First-principles data

[r2SCAN] monoclinic Dy2O3 (C2/m): density = 9.06 g/cm³, energy above competing phases = 27 meV/atom [measured: Dy2O3 (Ia-3): density = 8300 kg/m³]
[strained cells' stresses (r2SCAN)] Cu2 S3 Si1 (Cmc21): longitudinal modulus, as AMSET was given it = 141 GPa
[r2SCAN] Mg1 Zn4 Zr3 (I4/mmm): volume = 17.9 Å³ per atom
[HSE06] Ca2 Ga2 O5 (Pbca): theoretical least direct gap = 4.91 eV, theoretical band gap with spin-orbit coupling = 4.91 eV, density = 4.32 g/cm³, energy above competing phases = 13 meV/atom
[Boltzmann equation in r2SCAN+U] Fe2(SO4)3 (P21/c): share of the lattice thermal conductivity that is tunnelling between modes at 300 K by the Boltzmann equation in r2SCAN+U = 41.45 %, mean width of the phonons, as a share of their frequency, in r2SCAN+U at 300 K = 3.7 %
[r2SCAN] ScMn2B4 (Immm): density = 5.11 g/cm³, energy above competing phases = 62 meV/atom, cohesive energy = 5.61 eV/atom, states at Fermi level = 0.28 per eV per atom
[r2SCAN] Sc3As2 (Pnma): volume = 20.6 Å³ per atom [measured: volume = 20.49 Å³/atom (diffraction)]
[DD-r2SCANH with spin-orbit coupling] Al2 S4 Sr1 (Cccm): excess of the least direct gap over the band gap by DD-r2SCANH = 0.02 eV